At the r2SCAN level, the neutral point defect V_Pd in La2Pd3Al2 (space group No. 63) (Pd-rich chemical potentials) shows a formation enthalpy of 1.70 eV.
At the r2SCAN level, the (010) Sn3Se surface (space group No. 25) shows a non-dissociative CO2 adsorption energy with the r2SCAN functional of -0.07 eV.
In experiments on RbLaTa2O7 (P4/mmm), the band gap is 3.88 eV (powder, diffuse reflectance). At the HSE06 level, RbLaTa2O7 (space group P4/mmm) shows a calculated energy gap of 3.85 eV.
According to r2SCAN, Hf3CdC2 (space group No. 194) has a heat of formation of -0.81 eV per atom.
At the r2SCAN level, TbRhGe (space group No. 62) shows a G of 57 GPa and a tensile modulus of 149 GPa.
According to r2SCAN+rVV10, Cu2ZnSnTe2Se2 (space group No. 1) (ISPIN = 1) has a volume per atom of 25.4 Å³/atom.
According to r2SCAN+rVV10, the (111) Sb4P3O16Se surface (space group No. 8) (remark: perhaps lowered by a distortion) has a specific surface energy of 0.43 J/m².
At the r2SCAN+rVV10 level, Y5GeTe4 (space group No. 87) shows a net magnetization of 0.00 Bohr magnetons per atom.
According to r2SCAN, the (110) surface of TaRhGa (space group Pnma) has a vacuum work function of 4.36 eV.
At the r2SCAN level, the (001) ZrFe3Ge2 surface (space group No. 59) shows a specific surface energy of 1.95 J/m².
At the r2SCAN level, the (411) AgAu8 surface (space group No. 139) shows a vacuum work function of 5.07 eV.
At the r2SCAN+rVV10, with PBEsol's ε∞ level, GdBiTe3 (space group No. 160) shows a highest optical phonon frequency for q → 0 including the nonanalytic term of 159 cm^-1.
At the r2SCAN level, MgTeO4 (space group No. 13) shows a zero-frequency permittivity ε(0) used in polaron modelling of 9.7 and a ⟨ħω_LO⟩ of 75 meV.
According to PBEsol, Y7HgZr8N16 (space group No. 2) has a heat of formation of -1.73 eV per atom.
At the a search for surface states (r2SCAN) level, GaAlAsP (space group I212121) (face: (1 0 2)) shows a calculated band gap at the surface of 1.35 eV.
According to RPBE, the (101) ScRhGe surface (space group No. 62) has a CO adsorption energy (RPBE) of -1.766 eV.
According to r2SCAN, the (101) Sc4CoRu3 surface (space group No. 139) has a vacuum work function of 3.80 eV.
At the r2SCAN+rVV10 level, the (001) ScInS3 surface (space group No. 2) shows a specific surface energy of 0.15 J/m².
According to r2SCAN+rVV10, Cs2MnBr5 (space group No. 123) has an equilibrium crystal shape (ECS) elongation of 1, a Wulff shape flatness of 1.03, a percentage of total facet area from the dominant form in the equilibrium morphology of 38 %, an average surface energy γ_avg of the Wulff particle of 0.21 J/m², an energy of formation of a 5 nm nanocrystal of -1.493 eV per atom and a sphericity Ψ of the equilibrium particle shape of 0.934.
At the r2SCAN level, pyrochlore La2Sn2O7 (face: (1 1 1)) shows a γ_(111) for the most stable termination of 1.30 J/m².
At the r2SCAN level, Mn2FeAl3 (space group No. 123) shows a largest atom-resolved magnetic moment of 2.83 Bohr magnetons, a magnetization of 0.44 T, an absolute spin polarisation at the Fermi level of 8 % and a min(E_non-FM) − EFM of -40 meV per magnetic atom.
At the HSE06 with spin-orbit coupling where it matters, over all directions level, Y3ScO6 (space group No. 148) shows an average electron effective mass of 0.54 m_0.
At the r2SCAN+rVV10 level, the (103) CaCo2P2 surface (space group No. 139) (ISPIN = 1) shows a vacuum work function of 3.77 eV.
At the r2SCAN level, Ti10Ga3Sb3 (space group No. 42) shows a volume per atom of 17.3 Å³/atom.